[rev-vdW-DF2] 3R-Lu2CCl2, 2D slab, 1 layer: effective mass of electrons = 0.30 m0
[r²SCAN+rVV10] InScTe3 (space group Cmc2_1), 2D slab, 1 layer: effective mass of electrons = 0.32 m0
[HSE06 hybrid DFT] strontium orthogermanate (space group I4/mmm): effective mass of electrons = 0.39 m0
[GGA-PBEsol] Fr4Mg2Se3S (space group Cm): effective mass of electrons = 0.21 m0
[GGA-PBEsol] SnCaGe3O9 (space group C2): effective mass of electrons = 0.34 m0
[HISS+SOC] PbCs2F6 (space group P-3m1): effective mass of electrons = 0.97 m0
[HSE06+D3(BJ)] HgCa2Br6 (space group C2/m), 2D slab, 4 layers: effective mass of electrons = 0.45 m0
[MGGAC] ZrHf2S4Se2 (space group C2) (remark: doubtful): effective mass of electrons = 0.63 m0
[mBJ] Sn2SiSe2S2 (space group Cm) (remark: doubtful: the cells may differ in a second way, such as a distortion that only some of them made, so their differences needn't come from the stated change): effective mass of electrons = 0.63 m0
[TM] YBa2O3F (space group P4/nmm): effective mass of electrons = 0.70 m0
[AK13] ordered Sn0.5Si1.5S3 (space group R3): effective mass of electrons = 0.93 m0
[DFT-LDA] SnInI3 (space group C2/m): effective mass of electrons = 0.42 m0
[HSE06 hybrid DFT] GaB4AsP3Sb (space group P1) (remark: doubtful): effective mass of electrons = 0.30 m0
[TASK] ordered InTe0.5S2.5 (space group P1): effective mass of electrons = 1.14 m0
[r2SCAN meta-GGA] TlRuF6 (space group R-3m): effective mass of electrons = 2.48 m0
[AM05] LuAP (space group Pm-3m): effective mass of electrons = 0.44 m0
[GGA-PBEsol] cadmium metaniobate (space group C2/m): effective mass of electrons = 1.42 m0
[HSE06 hybrid DFT] Rb2AsOF5 (space group I4mm): effective mass of electrons = 0.69 m0
[GGA-PBEsol] Zn4CdMgO6 (space group C2/m): effective mass of electrons = 0.19 m0
[r²SCAN+D3(BJ)] zinc(II) selenide (space group R-3m): effective mass of electrons = 0.22 m0 [experiment: ZnSe (F-43m): electron mass = 0.17 m_e]
[GGA-PBEsol] Pb2AgClBr4 (space group C2/m): effective mass of electrons = 0.37 m0
[mBEEF] ordered Mg0.5Hg0.5Se0.25S0.75 (space group Pm): effective mass of electrons = 0.21 m0
[r²SCAN+D3(BJ)] In2Ca2S5 (space group P-3m1): effective mass of electrons = 0.23 m0
[DFT-LDA] Zn2CdSSe2 (space group I-4m2): effective mass of electrons = 0.09 m0